Crystal	Space group	Theory	Result	observed
tetragonal GaMgP	P4/nmm	DFT-LDA	density of states within about 0.4 eV of the Fermi energy 0.317 states/eV per atom	-
monoclinic ordered In0.5Al0.25Ga0.25Sb0.25As0.75	Cm	DFT-LDA	volume 26.2 Å3/atom	-
MgHfAg4	Cmmm	hybrid DFT (HSE06)	density of states within about 0.2 eV of the Fermi energy 0.335 states/eV per atom; modulus of rigidity (Hill average) 28.39 GPa; E_VRH 77.76 GPa; ν (Hill average) 0.369; polycrystalline longitudinal elastic wave velocity vl 3.772 km/s; transverse elastic wave velocity in the polycrystal 1.717 km/s	-
monoclinic ordered In1.5Ga0.5NSb	Cm	DFT (PBEsol)	volume 22.0 Å3/atom	-
rhombohedral Nb4Ti	R-3m	DFT (PBEsol)	electron-phonon resistivity at 300 K 47.7 uOhm cm	-
monoclinic ordered Al0.5Ga0.5Te	Cm	r2SCAN+D3(BJ)	volume 31.0 Å3/atom	-
monoclinic Ba2Cl2MgO2	C2/m	DFT (r2SCAN)	frequency of the lowest Γ-point optical mode (negative values denote imaginary frequencies) -36.11 cm⁻¹; average electronic part of the relative permittivity 3.235; n∞ (orientational average) 1.799	-
zinc blende ZnSe	-	DFT (PBEsol)	Tr(κL)/3 at 300 K 20.04 W/m-K; average κL at 300 K (isotopically pure) 21.10 W/m-K	thermal conductivity 0.19 W/(cm K) (298 K)
In4TeS3	Pm	TASK	reciprocal of the direction-averaged inverse hole effective mass 0.489 m_0	-
K5BrI4	I4/mmm	DFT (r2SCAN)	frequency of the lowest Γ-point optical mode (negative values denote imaginary frequencies) 19.93 cm⁻¹; average electronic part of the relative permittivity 2.671; n∞ (orientational average) 1.634; birefringence (ne − no) -0.002	-
monoclinic AuCsF6Zr	C2	DFT (PBEsol)	crystallographic density Dx 4.484 g/cc; mean NN distance 2.157 Å; a 6.236 Å; cell length b 10.69 Å; cell angle beta (conventional cell) 92.81 degrees; average Au-site bond length (6 nearest neighbors) 2.554 Å	-
orthorhombic tellurium dioxide	Pmc21	PET-MAD-S 1.6+D3(BJ) (machine-learned potential)	volume 15.0 Å3/atom	TeO2 (P41212): volume 14.70 Å³/atom (diffraction)